Simulation summary

| Crystal | Symmetry | Case | Method | Remark | Result | experiment |
|---|---|---|---|---|---|---|
| CrFeAl₂Ge₂ | P4̄m2 | (100) in-plane biaxial strain of +3% | DFT (PBEsol) | - | near-Fermi-level density of states (DOS, window half-width ≈ 0.2 eV) 0.489 states/eV per atom; electron spin polarization in an energy window around EF -37.34 %; maximum local spin moment 1.858 μ_B; strain energy 19.19 meV per atom; mean in-plane normal stress in the tension-positive convention 6.790 GPa | - |
| ScGa₂BP₄ | Pm | - | PBE0 | - | calculated direct gap Eg,dir 2.384 eV | - |
| NiAs₂ | C2/c | - | DFT (PBE) | - | average volume per atom 18 Å³ per atom | NiAs2 (Pnnm): volume 16.29 Å³/atom (diffraction) |
| NbW2Ge3Si3 | I4mm | -2% biaxial strain in the (100) plane | r2SCAN meta-GGA | - | average volume per atom 14 Å³ per atom | - |
| ordered GaP₀.₇₅As₀.₂₅ | Cm | uniaxial strain ε = +1.5% along [010] | DFT (PBE) | - | calculated E_gap 1.1 eV | GaP0.75As0.25 (alloy, F-43m): band gap 2.12 eV (300 K, indirect, single-crystal epitaxial film, optical measurement) |
| Mg₂MoN₂Br | P6̄m2 | in the Mg₂MoN₂Cl lattice | revPBE | doubtful | near-Fermi-level density of states (DOS, window half-width ≈ 0.2 eV) 0.427 states/eV per atom | - |
| CuAlPBr | - | sheet, biaxial in-plane strain ε = -1% | DFT (PBE) | doubtful | electron work function 4.4 eV | - |
| ordered WSe₀.₅Te₁.₅ | P3m1 | at 6 gigapascals | PBE+D3(BJ) | - | average volume per atom 21 Å³ per atom | - |